First-principles data

Task: estimate the PBE result for GeSn2 (P-3m1) (at 1.5 GPa).
Answer: change in volume -3.247 %

Q: What does BLYP give for Ga6AlSb7 (R3, #146) (remark: doubtful: it includes the strain energy of another functional's geometry)?
A: The formation energy is -0.24 eV per atom.

Q: What does r2SCAN+D3(BJ) give for TiSiO4 (P-6m2, #187)?
A: The volume is 20.4 Å³ per atom.

Task: estimate the HSE06 result for YInN2 (P-3m1, #164).
Answer: calculated band gap 1.81 eV

Q: What does PBE give for t-ZrO2 (+1% axial strain along [001] at fixed cross-section)?
A: The mean distance to the nearest neighbour is 2.068 Å, the shortest distance from O to its first shell of neighbours is 2.068 Å and the longest distance from O to its first shell of neighbours is 2.068 Å.

Task: estimate the PBEsol result for Cd2PCl (P3m1, #156) (remark: doubtful).
Answer: formation energy -0.33 eV per atom

Q: What does PET-OMat-S+D3(BJ) (machine-learned potential) give for BiSbSeTe2 (R3m, #160) (+1.2% (0001) biaxial strain) (remark: without LO-TO splitting)?
A: The highest zone-center phonon frequency is 168 cm⁻¹.

Q: What does Tersoff (force field) give for GeSi2 (P3m1, #156) (-1.6% (11-20) biaxial strain)?
A: The energy relative to the unstrained cell is 6.660 meV/atom and the mean in-plane stress, positive in tension is -3.261 GPa.

Task: estimate the PBEsol result for In2Al3B3N8 (Pm, #6).
Answer: hole mass (harmonic mean over directions) 0.598 m_e

Q: What does revTPSS give for ScGa2AlN4 (P-42m)?
A: The calculated band gap is 2.46 eV.

Q: What does PBE give for a nanosheet of Sn2SSe (in-plane uniaxial ε = +1.6%, ⊥ shortest lattice translation)?
A: The ionization potential is 4.44 eV.

Task: estimate the PBEsol result for NiAs-type MoN (P63/mmc) (-0.75% uniaxial strain along [1-100]).
Answer: volume 9.7 Å³ per atom
In the lab, unstrained MoN (P63mc) shows a volume of 10.01 Å³/atom (diffraction).

Task: estimate the PBEsol result for Li3N (P6/mmm, #191) (+1.5% (10-10) biaxial strain).
Answer: lowest optical phonon at the zone centre (negative if imaginary) -89.01 cm⁻¹

Task: estimate the PBEsol result for Pb5Bi (R32, #155).
Answer: volume 29.8 Å³ per atom

Task: estimate the PBEsol result for a nanosheet of Ga2TeSe (remark: doubtful).
Answer: electron affinity 4.44 eV

Q: What does LDA give for TeMoO6 (P4/mbm, #127) (remark: doubtful)?
A: The mean electron effective mass is 0.18 electron masses.